Simulation summary

Formula, Space group, Case, Method, Remark, Result, measured
SnO₂, "P6₃mc, No. 186", +4.5% equibiaxial strain in (0001), PBE+D3(BJ), -, volume 13 Å3/atom, unstrained SnO2 (P42/mnm): volume 11.92 Å³/atom (diffraction)
Ba3PbHf2O9, P4/mmm, -, DFT (PBEsol), -, average electron effective mass 0.33 m_e, -
tetragonal TlInTe₂, "I4/mcm, No. 140", +4.5% [100]/[001] shear strain, DFT (PBE), -, computed band gap Eg 0.6 eV, unstrained TlInTe2 (I4/mcm): band gap 0.86 eV (indirect)
NaAlTe₂, "I4/mcm, No. 140", -, DFT (PBEsol), -, unit cell dimension a 8.108 Å; c-axis lattice parameter 6.778 Å; volumetric mass density 4.549 g/cm³; mean distance to the closest neighbouring atom 2.833 Å; min. Te–1NN distance 2.647 Å; maximum first-shell Te–neighbour separation r_max 2.647 Å, a = 8.31 Å
NiMo, "P4/mmm, No. 123", -, SCAN, -, D(E) averaged from about 0.2 eV below to about 0.2 eV above EF 0.959 states/eV per atom; mean Fermi speed 4.017 10⁵ m/s, -
NaCu₄Se₃, "P4/mmm, No. 123", -, DFT (PBE), -, E_f -0.3 eV atom⁻¹, -
WMoS₆, "Amm2, No. 38", -, rVV10, -, unit cell dimension a 4.651 Å; cell length b 4.376 Å; c-axis lattice parameter 18.03 Å; volumetric mass density 4.273 g/cm³; mean distance to the closest neighbouring atom 2.252 Å; min. W–1NN distance 2.138 Å, -
HfTeSe, "P3m1, No. 156", -, MACE-MPA-0 (machine-learned potential), doubtful: it includes the strain energy of another functional's geometry, E_f -1.1 eV atom⁻¹, -
Nb₃TiO₈, "C222, No. 21", -, DFT (PBEsol), -, E_f -2.7 eV atom⁻¹, -
Mg4CdSe5, R3m, -, HSE06 hybrid DFT, -, computed band gap Eg 2.6 eV, -
Mg₂LaCo₉, "R3̄m, No. 166", -, PET-OMat-S (machine-learned potential), -, C44 42.87 GPa; Poisson's ratio (Voigt–Reuss–Hill average) 0.340; longitudinal sound speed in the polycrystalline material 4.780 km/s; polycrystalline transverse sound velocity 2.354 km/s; ΘD (elastic) 327.4 K, -
NiAs-type MoN, -, +2.25% equibiaxial strain in (101̄0), DFT (PBE), -, volume 10 Å3/atom, unstrained MoN (P63mc): volume 10.01 Å³/atom (diffraction)
GaP, "F4̄3m, No. 216", lattice parameters set to GaAs values, DFT (PBE), without LO-TO splitting, highest-frequency Γ mode without LO–TO splitting 294 cm⁻¹, "unstrained GaP (zinc blende, F-43m): highest zone-centre phonon 367.3 cm⁻¹ (300 K, Raman scattering)"
zinc-blende ZnS, "F4̄3m, No. 216", "+2% strain along [111], no Poisson relaxation", PET-MAD-S 1.6 (machine-learned potential), without LO-TO splitting, highest-frequency Γ mode without LO–TO splitting 270 cm⁻¹, unstrained ZnS (F-43m): highest zone-centre phonon 277 cm⁻¹ (Raman scattering at room temperature)
Fe₂GaN₃, "Imm2, No. 44", +1.2% equibiaxial strain in (100), SevenNet-0 (machine-learned potential), -, volume 10 Å3/atom, -
SnGe₂Se₃, "C2/m, No. 12", +2.25% equibiaxial strain in (010), DFT (PBE), -, E_strained − E_unstrained 6.718 meV atom⁻¹; average of the two in-plane principal stresses (tension taken as positive) 1.755 GPa, -
TiNb, R-3m, at 5 GPa, DFT (PBE), -, unit cell dimension a 2.913 Å; c-axis lattice parameter 14.19 Å; volumetric mass density 6.727 g/cm³; mean distance to the closest neighbouring atom 2.902 Å; min. Ti–1NN distance 2.902 Å; maximum first-shell Ti–neighbour separation r_max 2.913 Å, -
Ge₈SSe₇, "Cm, No. 8", "-2.25% strain along [010], no Poisson relaxation", rev-vdW-DF2, doubtful, hole eff. mass (directional harmonic avg.) 0.364 m_e, -
Pb₂HfZrO₆, "R3m, No. 160", -, DFT (PBEsol), -, E_f -2.6 eV atom⁻¹, -
B2 LuIr, -, -, MS2, -, volume 18 Å3/atom, volume 18.50 Å³/atom (diffraction)
CdMgSTe, "R3m, No. 160", "+3% equibiaxial strain in (101̄0), other strain components zero", DFT (PBE), -, lowest q = 0 optical phonon frequency ν_opt (minus sign if imaginary) 58.55 cm⁻¹, -
rock-salt SrS, "Fm3̄m, No. 225", +2.4% equibiaxial strain in (110), DFT (PBE), -, E_strained − E_unstrained 9.226 meV atom⁻¹; average of the two in-plane principal stresses (tension taken as positive) 2.223 GPa, -
Cs₃Rb₅O₄, "Cm, No. 8", "Cm ordering, 58% unlike pairs", RPBE, -, volume 39 Å3/atom, -
MnI₂, -, two-dimensional structure, DFT (PBE), not the ground state, E_vac − E_CBM 4.0 eV, -
Mn₃FeSi₄, "R3, No. 146", +2% [0001] uniaxial strain, DFT (PBEsol), -, D(E) averaged from about 0.2 eV below to about 0.2 eV above EF 0.771 states/eV per atom; spin polarisation in the vicinity of the Fermi level -44.19 %; largest on-site spin moment 0.818 Bohr magnetons, -
tetragonal Cr₂B, -, -, r2SCAN meta-GGA, -, E_f -0.2 eV atom⁻¹, -
TlGaSe₂, "I222, No. 23", +1% [010] uniaxial strain, HSE06@PBE, -, computed smallest direct gap 1.088 eV, -
Si₆CGe₅, "P3m1, No. 156", -, DFT (PBE), -, volume 20 Å3/atom, -
HfTi₂VSi₄, "Pmmm, No. 47", -, DFT (PBE), -, unit cell dimension a 3.615 Å; cell length b 4.367 Å; c-axis lattice parameter 7.583 Å; volumetric mass density 6.070 g/cm³; mean distance to the closest neighbouring atom 2.587 Å, -
Gd₂Au₂GaSb, "P6̄m2, No. 187", -, r2SCAN meta-GGA, doubtful: it includes the strain energy of another functional's geometry, E_f -0.8 eV atom⁻¹, -
CdSiN₂, "P3m1, No. 156", -, optB88-vdW, -, lowest q = 0 optical phonon frequency ν_opt (minus sign if imaginary) 121.2 cm⁻¹, -
hexagonal La₂O₃, "P3̄m1, No. 164", -1% [0001] uniaxial strain, SevenNet-l3i5+D3(BJ) (machine-learned potential), -, volume 16 Å3/atom, unstrained La2O3 (Ia-3): volume 18.62 Å³/atom (diffraction)